At the PBEsol+SOC level, 3R-indium monoselenide shows a calculated max. energy gap near E_F of 0.302 eV and a calculated energy gap between occupied and unoccupied states of 0.302 eV. Experimentally, it has a band gap of 1.35 eV (layered bulk crystal, polytype not specified, optical transmission).